DFT results

Within DFT-PBE, TaNb3N4 in Pmm2 (remark: without LO-TO splitting) is found to have a highest optical phonon frequency at Γ of 575 cm⁻¹. A sheet of H2FeO2 (under an in-plane biaxial strain of +1%) was studied in WC (remark: without LO-TO splitting), where its highest optical phonon frequency at Γ equals 3698 cm⁻¹. Within DFT-PBEsol, YSc2AlN4 in P2/m, monoclinic (remark: without LO-TO splitting) is found to have a highest optical phonon frequency at Γ of 686 cm⁻¹. MoCSi in I4mm, tetragonal (biaxial ε∥ = -0.8%, (001) plane) was studied in DFT-PBEsol (remark: without LO-TO splitting), where its highest optical phonon frequency at Γ equals 482 cm⁻¹. Within PET-OMat-S (machine-learned potential), Ti4GaC2Bi in P-6m2, hexagonal (remark: without LO-TO splitting) is found to have a highest optical phonon frequency at Γ of 605 cm⁻¹. wurtzite InN in P63mc (at 4.5 GPa) was studied in GFN1-xTB (tight binding) (remark: without LO-TO splitting), where its highest optical phonon frequency at Γ equals 457 cm⁻¹. Experiment gives InN (F-43m) a highest zone-centre phonon of 457 cm⁻¹ (film, Raman scattering). Within PET-OMat-S (machine-learned potential), InScAlN3 in P3m1, trigonal (remark: without LO-TO splitting) is found to have a highest optical phonon frequency at Γ of 748 cm⁻¹. A sheet of Pt3Te2 (under an in-plane biaxial strain of +2%) was studied in DFT-PBE (remark: without LO-TO splitting), where its highest optical phonon frequency at Γ equals 206 cm⁻¹. Within PET-OMAD-S (machine-learned potential), anti-CdI2-type dititanium monoxide in P-3m1, trigonal ((0001) plane strained biaxially by -4.5%, remaining dimensions unchanged) (remark: without LO-TO splitting) is found to have a highest optical phonon frequency at Γ of 593 cm⁻¹. Within PET-OMat-S (machine-learned potential), V3NbC4 in Cmmm, orthorhombic (remark: without LO-TO splitting) is found to have a highest optical phonon frequency at Γ of 742 cm⁻¹. ordered In0.5Ga0.5S0.5Se0.5 in P3m1, trigonal (biaxial ε∥ = +2.4%, (0001) plane) was studied in MACE-MPA-0+D3(BJ) (machine-learned potential) (remark: without LO-TO splitting), where its highest optical phonon frequency at Γ equals 283 cm⁻¹. ordered Hf0.25Zr0.25Ti0.5O2 in P-4m2, tetragonal was studied in DFT-PBEsol (remark: without LO-TO splitting), where its highest optical phonon frequency at Γ equals 680 cm⁻¹. Within SevenNet-0 (machine-learned potential), PbBi2ZrO6 in Pmm2 (remark: without LO-TO splitting) is found to have a highest optical phonon frequency at Γ of 678 cm⁻¹. ordered W0.5Mo0.5O3 in P4/nmm, tetragonal (biaxial ε∥ = -0.5%, (110) plane) was studied in DFT-PBEsol (remark: without LO-TO splitting), where its highest optical phonon frequency at Γ equals 1053 cm⁻¹. Sr6CGeO2 in Imm2, orthorhombic was studied in MACE-MPA-0 (machine-learned potential) (remark: without LO-TO splitting), where its highest optical phonon frequency at Γ equals 301 cm⁻¹. Within MACE-MPA-0 (machine-learned potential), hafnium monosilicide in Cmmm, orthorhombic (remark: without LO-TO splitting) is found to have a highest optical phonon frequency at Γ of 307 cm⁻¹. Within DFT (LDA), GaBP2 in P-4m2, tetragonal (remark: without LO-TO splitting) is found to have a highest optical phonon frequency at Γ of 691 cm⁻¹. wurtzite aluminium arsenide in P63mc, hexagonal was studied in DFT-PBE (remark: without LO-TO splitting), where its highest optical phonon frequency at Γ equals 349 cm⁻¹. When AlAs (zinc blende, F-43m) is measured, the highest zone-centre phonon is 363 cm⁻¹ (Raman). ordered Hg0.5Cd0.5Se in P3m1, trigonal (under 1 GPa) was studied in SevenNet-l3i5 (machine-learned potential) (remark: without LO-TO splitting), where its highest optical phonon frequency at Γ equals 174 cm⁻¹. HgTe in F-43m (at 2 GPa) was studied in Stillinger-Weber (force field) (remark: without LO-TO splitting), where its highest optical phonon frequency at Γ equals 178 cm⁻¹. In experiments on HgTe (zinc blende, F-43m), the highest zone-centre phonon is 116 cm⁻¹ (film, 1.5 K, resonant Raman scattering). Within SevenNet-0 (machine-learned potential), TaTiSiGe in Pm, monoclinic (remark: without LO-TO splitting) is found to have a highest optical phonon frequency at Γ of 339 cm⁻¹. dimagnesium iron hexahydride in Fm-3m, cubic was studied in DFT-PBE (remark: without LO-TO splitting), where its highest optical phonon frequency at Γ equals 1915 cm⁻¹. In the lab, it shows a highest zone-centre phonon of 1873 cm⁻¹ (Raman and inelastic neutron scattering). rhombohedral elemental antimony (uniaxial ε_[0001] = +1.5%, ε⊥ = 0) was studied in PET-OMat-S (machine-learned potential) (remark: without LO-TO splitting), where its highest optical phonon frequency at Γ equals 149 cm⁻¹. As measured, unstrained Sb (A7 (Sb-I), R-3m) has a highest zone-centre phonon of 149.8 cm⁻¹ (300 K, Raman spectroscopy). Within PET-MAD-S 1.6 (machine-learned potential), Mg5S3Se2 in R3m (remark: without LO-TO splitting) is found to have a highest optical phonon frequency at Γ of 396 cm⁻¹. Within DFT-PBE, Al4P2AsSb in R3m (remark: without LO-TO splitting) is found to have a highest optical phonon frequency at Γ of 435 cm⁻¹. ordered Ge0.25Si0.75 in P3m1, trigonal (biaxial ε∥ = +1%, (10-10) plane) was studied in Tersoff (force field) (remark: without LO-TO splitting), where its highest optical phonon frequency at Γ equals 512 cm⁻¹. As measured, Ge0.25Si0.75 (diamond-type random alloy, Fd-3m) has a highest zone-centre phonon of 502 cm⁻¹ (film, 300 K, Raman scattering). Within RPBE, TiCu in P-6m2, hexagonal (remark: without LO-TO splitting) is found to have a highest optical phonon frequency at Γ of 239 cm⁻¹. NaNbSe2 in P63/mmc, hexagonal was studied in MACE-MPA-0 (machine-learned potential) (remark: without LO-TO splitting), where its highest optical phonon frequency at Γ equals 275 cm⁻¹. ScAlN2 in P4/mmm (-1% uniaxial strain along [100]) was studied in DFT-PBEsol (remark: without LO-TO splitting), where its highest optical phonon frequency at Γ equals 630 cm⁻¹. Within DFT-PBEsol, ordered PbZr0.5Ti0.5O3 in P4mm, tetragonal (biaxial ε∥ = +2.4%, (001) plane) (remark: without LO-TO splitting) is found to have a highest optical phonon frequency at Γ of 789 cm⁻¹. Within DFT-r2SCAN, wurtzite AlN in P63mc (on the lattice of GaN) (remark: without LO-TO splitting) is found to have a highest optical phonon frequency at Γ of 673 cm⁻¹. In experiments on AlN (F-43m), the highest zone-centre phonon is 646 cm⁻¹ (film, infrared spectroscopic ellipsometry). LuInGa2O6 in P-3m1 was studied in DFT-PBEsol (remark: without LO-TO splitting), where its highest optical phonon frequency at Γ equals 681 cm⁻¹.